Calculated properties

According to r2SCAN+rVV10, Ba3NbN3 (space group P6_3/m, No. 176) has a formation energy of -0.98 eV/atom.

According to r2SCAN+rVV10, MgCd2As2 (space group P-3m1, No. 164) has a hole mass in the heaviest direction of 0.67 mₑ, a holes' distance to the next band at their edge of 0.19 eV, an electrons' least distance to the next band, among the states near their edge of 1.07 eV, a holes' least distance to the next band, among the states near their edge of 0.00 eV and a mean mass of the heavier carrier of 0.53 mₑ.

At the DFT (r2SCAN) level, NaAgAs2S4 (space group P1, No. 1) (remark: without LO-TO splitting) shows a highest zone-center phonon of 376 cm-1.

According to DFT (PBEsol), Cs2Na3(CN2)2(N3) (space group Cm, No. 8) has a magnetic moment of 0.00 μB/atom.

According to DFT (r2SCAN), B19′ ZrCu martensite has a magnetic moment of 0.00 μB/atom.

At the DFT (r2SCAN) level, GdMnNiB6 (space group Imm2, No. 44) shows a lead of parallel spins over the best other order of -29 meV per magnetic atom.

At the DFT (PBEsol) level, CaBC7 (space group P-6m2, No. 187) shows a formation energy of -0.12 eV/atom.

According to r2SCAN+rVV10, GaZrS3 (space group R3m, No. 160) has a volume of 22.3 Å³/atom.

According to r2SCAN+rVV10, ordered Mg0.75Zn0.25Te (space group I-42m, No. 121) has a density of 4.20 g/cm³, an energy above competing phases of 13 meV/atom and a cohesive energy of 3.04 eV/atom.

According to DFT (r2SCAN), CsBa2LaO4 (space group Cmmm, No. 65) has a static dielectric constant of 41.7.

According to DFT (r2SCAN), RuTe2 (space group Pa-3) has a shear modulus of 85 GPa and a Young's modulus of 207 GPa.

According to r2SCAN+rVV10, ordered Cs0.4K1.6UO4 (space group C2/m, No. 12) has a static dielectric constant of 11.5.

At the hybrid DFT (HSE06) level, KLiZnO2 (space group I-4m2, No. 119) shows a calculated least direct gap of 4.05 eV.

At the r2SCAN+rVV10 level, AcAgSb2 (space group Imm2, No. 44) shows a formation energy of -0.83 eV/atom.

According to r2SCAN+rVV10, Li4PdPt3 (space group P-6m2, No. 187) has a highest plasma frequency of any direction of 8.12 eV and a difference between the highest and the lowest plasma frequency of 4.60 eV.

According to DFT (r2SCAN), FeGa2S4 (space group P-3m1) has a largest atomic moment of 3.44 μB, a magnetisation of 0.00 T and a lead of parallel spins over the best other order of -9 meV per magnetic atom.

At the r2SCAN+rVV10 level, CsNaB2Se6 (space group P1) shows a density of 4.09 g/cm³, an energy above competing phases of 24 meV/atom and a cohesive energy of 3.67 eV/atom.

According to r2SCAN, for the best-conducting or the mean polarisation, Ca2Mg3Ag (space group P6_3/mmc, No. 194) has an energy of the lowest plasmon for the best-conducting or the mean polarisation of 9.64 eV.

Experimentally, Tl3(CO3)F (P21/m) has a volume of 18.27 Å³/atom (diffraction). According to r2SCAN+rVV10, Tl3(CO3)F (space group R3m) has a volume of 17.4 Å³/atom.

According to DFT (r2SCAN), VMoO5(OH) (space group Cm) has a density of 3.54 g/cm³, an energy above competing phases of 37 meV/atom and a cohesive energy of 5.32 eV/atom.

According to r2SCAN+rVV10, YP12I3 (space group P2_1/m, No. 11) has a magnetic moment of 0.00 μB/atom.

According to DFT (r2SCAN), Na3GaAl2F12 (space group C2) has a magnetic moment of 0.00 μB/atom.

According to hybrid DFT (HSE06), AgSnSbSe3 (space group Pmn2_1, No. 31) has a calculated least direct gap of 1.44 eV.

As measured, NaLiSO4 (hexagonal, P31c) has a density of 2.54 g/cm³. According to DFT (r2SCAN), NaLiSO4 (space group P2_12_12_1, No. 19) has a density of 2.52 g/cm³, an energy above competing phases of 13 meV/atom and a cohesive energy of 4.42 eV/atom.

According to a constant relaxation time in r2SCAN with spin-orbit coupling, BaSn2As2 (space group R-3m) (temperature: 600, doping: 20) has a Seebeck coefficient with 10²⁰ electrons per cm³ at 600 K from the bands alone of -142 μV/K and a Seebeck coefficient with 10²⁰ holes per cm³ at 600 K from the bands alone of 141 μV/K.

According to DFT (r2SCAN), Cd(NO3)Br (space group P1, No. 1) has an electronic permittivity by r2SCAN of 3.40.

According to hybrid DFT (HSE06), Ra2SrF6 (space group P-3m1, No. 164) has a calculated band gap of 7.88 eV.

According to PBEsol, quasi-harmonic to first order, La5Cu4P4O4Cl2 (space group I4/mmm, No. 139) has a mean linear thermal expansion from 300 to 1000 K by PBEsol of 15.6 10⁻⁶/K, a mean linear thermal expansion at 300 K by PBEsol of 14.8 10⁻⁶/K, a mean Grüneisen parameter at 300 K by PBEsol of 1.77 and a thermal pressure coefficient at 300 K by PBEsol of 3.87 MPa/K.

According to DD-RSH-CAM with spin-orbit coupling, PbICl3 (space group C2/m, No. 12) has a calculated band gap of 3.21 eV.

According to DFT (r2SCAN), Li4TiS3Br2 (space group Imm2, No. 44) has a calculated band gap of 1.56 eV.

At the DFT (r2SCAN) level, MgZrTa2O8 (space group C2/c) shows a density of 7.28 g/cm³, an energy above competing phases of 1 meV/atom and a cohesive energy of 7.13 eV/atom.

According to DFT (r2SCAN), MAX-phase Ti2GeC has a formation energy of -0.89 eV/atom.